Within HSE, 2H-CuAlO<sub>2</sub> ((10-10) plane strained biaxially by -0.8%) is found to have a theoretical energy band gap of 3.58 eV.

Within HSE, B<sub>6</sub>P<sub>2</sub>AsSb<sub>3</sub> (P3m1, #156) is found to have a theoretical energy band gap of 0.67 eV.

Within HSE, ZrTi<sub>2</sub>SiO<sub>8</sub> (Cmmm, #65) is found to have a theoretical energy band gap of 3.51 eV.

Within HSE, YbMn<sub>2</sub>Sb<sub>2</sub> (P-3m1, #164) (remark: not the ground state) is found to have a theoretical energy band gap of 0.00 eV. In the lab, it shows a band gap of 0.4 eV (single crystal, thermal activation of resistance).